Computed values

Calculations on MoAu<sub>2</sub>Cu (space group P4/mmm, #123) with HSE06 yield a D(E) averaged from about 0.2 eV below to about 0.2 eV above E<sub>F</sub> of 0.386 states/eV per atom. With PBEsol, we obtain for ordered KLiSe<sub>0.5</sub>Te<sub>0.5</sub> (space group P4mm, #99) a hole eff. mass (directional harmonic avg.) of 0.862 m₀, a G<sub>H</sub> of 14.34 GPa, a VRH Young's modulus of 35.73 GPa, an elastic stiffness constant C<sub>11</sub> of 46.89 GPa and an elastic stiffness constant C<sub>12</sub> of 8.86 GPa. With r2SCAN, we obtain for zincblende BeTe (-0.75% uniaxial strain along [110]) a cell volume per atom of 22.6 Å^3/atom. With vdW-DF3-opt1, we obtain for Zn<sub>2</sub>PN<sub>3</sub> (space group Cmc2<sub>1</sub>, #36) a theoretical band gap E<sub>g</sub> of 2.62 eV. Experiment gives Zn2PN3 (Cmc21) a band gap of 3.7 eV (powder, diffuse reflectance). With MACE-MPA-0 (machine-learned potential), we obtain for Fe<sub>2</sub>AsPTe<sub>2</sub> (space group P-1, #2) a bulk modulus B<sub>0</sub> of 68 GPa. With LDA, we obtain for Y<sub>2</sub>O<sub>2</sub>Se (space group P-3m1, #164) (+2.4% biaxial strain in the (0001) plane) a theoretical band gap E<sub>g</sub> of 2.10 eV. With r2SCAN, we obtain for LaCrSi<sub>2</sub> (space group Cmcm, #63) (remark: not the ground state) a crystallographic density D<sub>x</sub> of 5.206 g/cm3, an avg. NN distance r<sub>NN</sub> of 2.631 Å, a unit-cell parameter a of 4.275 Å, a lattice parameter b of 17.84 Å, a length of lattice vector c of 4.133 Å and a mean Cr-site bond distance (CN = 4) of 2.490 Å. With GW (G0W0 from r²SCAN), we obtain for GeSiO4 (space group I41md) (-1% uniaxial strain along [110]) a theoretical band gap E<sub>g</sub> of 6.14 eV.